MgPbV in P4/nmm, #129, 4 GPa
functional: r²SCAN
unit-cell edge length a: 4.027 Å
cell length c: 7.090 Å
density: 8.158 g cm⁻³
average nearest-neighbour interatomic distance: 2.834 Å
average nearest-neighbor distance at the 9-coordinate Pb site: 2.846 Å

AlB4N5 in I-4m2, -2.25% biaxial strain in the (001) plane
functional: r²SCAN
unit-cell edge length a: 2.585 Å
cell length c: 19.35 Å
density: 3.602 g cm⁻³
average nearest-neighbour interatomic distance: 1.594 Å
shortest Al–neighbor distance in the first coordination shell: 1.799 Å
longest Al bond length in the first coordination shell: 1.799 Å

Ti3Ru2Ir in P4/mmm
functional: r²SCAN
unit-cell edge length a: 3.086 Å
cell length c: 9.165 Å
density: 10.23 g cm⁻³
average nearest-neighbour interatomic distance: 2.652 Å

GaIr₃Y₂ in R-3m, #166
functional: r²SCAN
unit-cell edge length a: 5.548 Å
cell length c: 12.05 Å
density: 12.78 g cm⁻³
average nearest-neighbour interatomic distance: 2.699 Å

AlNbO₄ in Cmmm, #65, ε_[100] = -1.5%, uniaxial
functional: HSE
unit-cell edge length a: 6.261 Å
lattice parameter b: 6.488 Å
cell length c: 2.985 Å
density: 5.036 g cm⁻³
average nearest-neighbour interatomic distance: 1.928 Å
shortest Nb–neighbor distance in the first coordination shell: 1.934 Å

CuHf₄Pd in P4/mmm, #123
functional: r²SCAN
unit-cell edge length a: 3.198 Å
cell length c: 11.10 Å
density: 12.94 g cm⁻³
average nearest-neighbour interatomic distance: 2.857 Å

FePdPtTa in I-4m2, #119, biaxial ε_∥ = -2%, (001) plane
functional: r²SCAN
unit-cell edge length a: 3.779 Å
cell length c: 8.124 Å
density: 15.41 g cm⁻³
average nearest-neighbour interatomic distance: 2.672 Å
shortest Fe–neighbor distance in the first coordination shell: 2.672 Å
longest Fe bond length in the first coordination shell: 2.774 Å

AsAuBa₂ in Fm-3m, #225
functional: r²SCAN
unit-cell edge length a: 7.979 Å
density: 7.147 g cm⁻³
average nearest-neighbour interatomic distance: 3.455 Å
shortest Au–X distance (X any atom): 3.455 Å

Al2PSb in R3m, at 2 GPa
functional: GGA-PBEsol
unit-cell edge length a: 4.062 Å
cell length c: 40.03 Å
density: 3.599 g cm⁻³
average nearest-neighbour interatomic distance: 2.442 Å
shortest P–neighbor distance in the first coordination shell: 2.350 Å
longest P bond length in the first coordination shell: 2.439 Å

CrB4 in Immm, +0.8% biaxial strain in the (001) plane
functional: r²SCAN
unit-cell edge length a: 2.872 Å
lattice parameter b: 4.770 Å
cell length c: 5.453 Å
density: 4.235 g cm⁻³
average nearest-neighbour interatomic distance: 1.798 Å
shortest B–neighbor distance in the first coordination shell: 1.726 Å
experiment: CrB4 (Immm): a = 2.872, b = 4.748, c = 5.486 Å (293 K, diffraction, on the paper's own axes); unstrained CrB4 (Pnnm): density 4.25 g/cm³ (theoretical density)

LaSiZn in P-6m2, #187
functional: r²SCAN
unit-cell edge length a: 4.210 Å
cell length c: 4.422 Å
density: 5.686 g cm⁻³
average nearest-neighbour interatomic distance: 2.715 Å

KLiZnTe2 in P3m1
functional: r²SCAN
unit-cell edge length a: 4.525 Å
cell length c: 8.302 Å
density: 4.135 g cm⁻³
average nearest-neighbour interatomic distance: 2.833 Å

RuIr5 in Cmmm, +3% biaxial strain in the (001) plane
functional: r²SCAN
unit-cell edge length a: 3.947 Å
lattice parameter b: 11.85 Å
cell length c: 3.746 Å
density: 20.14 g cm⁻³
average nearest-neighbour interatomic distance: 2.707 Å
shortest Ru–neighbor distance in the first coordination shell: 2.717 Å

K2PbHfTe4 in P2/m, at 1 GPa
functional: HSE
unit-cell edge length a: 7.848 Å
lattice parameter b: 4.350 Å
cell length c: 8.363 Å
density: 5.908 g cm⁻³
average nearest-neighbour interatomic distance: 3.084 Å
shortest Hf–neighbor distance in the first coordination shell: 2.874 Å

BNi₂ in I4/mcm, #140, biaxial ε_∥ = -2%, (001) plane
functional: r²SCAN
unit-cell edge length a: 4.829 Å
cell length c: 4.295 Å
density: 8.503 g cm⁻³
average nearest-neighbour interatomic distance: 2.088 Å
shortest B–neighbor distance in the first coordination shell: 2.088 Å
longest B bond length in the first coordination shell: 2.147 Å
experiment: unstrained BNi2 (CuAl2 type (C16), I4/mcm): a = 4.99, c = 4.245 Å (X-ray diffraction); unstrained BNi2 (CuAl2 type, I4/mcm): density 7.9 g/cm³

D03 LaMg₃
functional: GGA-PBEsol
unit-cell edge length a: 7.426 Å
density: 3.436 g cm⁻³
average nearest-neighbour interatomic distance: 3.215 Å
experiment: a = 7.48 Å (BiF3 type (D03))

BrS₂Sb₂ScSe₂ in C2/m, #12, ε_[010] = +1%, uniaxial
functional: r2SCAN+D3(BJ)
unit-cell edge length a: 12.49 Å
lattice parameter b: 3.842 Å
cell length c: 9.339 Å
density: 4.895 g cm⁻³
average nearest-neighbour interatomic distance: 2.690 Å
shortest Se–neighbor distance in the first coordination shell: 2.683 Å

Al₄AsP₃ in R3m, #160
functional: r²SCAN
unit-cell edge length a: 3.905 Å
cell length c: 38.27 Å
density: 2.719 g cm⁻³
average nearest-neighbour interatomic distance: 2.378 Å
shortest P–neighbor distance in the first coordination shell: 2.368 Å
longest P bond length in the first coordination shell: 2.384 Å

In₄S₃Se in Cm, #8, biaxial ε_∥ = -0.5%, (100) plane
functional: r2SCAN+D3(BJ)
unit-cell edge length a: 16.70 Å
lattice parameter b: 3.896 Å
cell length c: 6.743 Å
density: 4.846 g cm⁻³
average nearest-neighbour interatomic distance: 2.535 Å
shortest S–neighbor distance in the first coordination shell: 2.516 Å

Co2ZrGe2 in I4/mmm, -1.6% biaxial strain in the (110) plane
functional: r²SCAN
unit-cell edge length a: 3.786 Å
cell length c: 9.822 Å
density: 8.361 g cm⁻³
average nearest-neighbour interatomic distance: 2.397 Å
shortest Zr–neighbor distance in the first coordination shell: 2.900 Å
longest Zr bond length in the first coordination shell: 3.100 Å

As₄In₅P in I-4m2, #119
functional: r²SCAN
unit-cell edge length a: 4.294 Å
cell length c: 30.29 Å
density: 5.380 g cm⁻³
average nearest-neighbour interatomic distance: 2.622 Å
shortest In–neighbor distance in the first coordination shell: 2.583 Å
longest In bond length in the first coordination shell: 2.640 Å

FInMoO₄ in C2/m, #12, ε_[001] = +1.5%, uniaxial
functional: r²SCAN
unit-cell edge length a: 9.102 Å
lattice parameter b: 7.109 Å
density: 4.059 g cm⁻³
average nearest-neighbour interatomic distance: 1.859 Å
shortest F–neighbor distance in the first coordination shell: 2.105 Å
longest F bond length in the first coordination shell: 2.120 Å

Al₃NiPtRh in P3m1, #156, biaxial ε_∥ = -3%, (0001) plane
functional: r²SCAN
unit-cell edge length a: 4.077 Å
cell length c: 5.320 Å
density: 9.492 g cm⁻³
average nearest-neighbour interatomic distance: 2.501 Å
shortest Rh–neighbor distance in the first coordination shell: 2.506 Å
longest Rh bond length in the first coordination shell: 2.962 Å

BaPdSn₃ in Fmm2, #42
functional: r²SCAN
unit-cell edge length a: 6.983 Å
lattice parameter b: 7.015 Å
cell length c: 11.16 Å
density: 7.286 g cm⁻³
average nearest-neighbour interatomic distance: 2.878 Å
average distance between Pd and its 5 nearest neighbours: 2.703 Å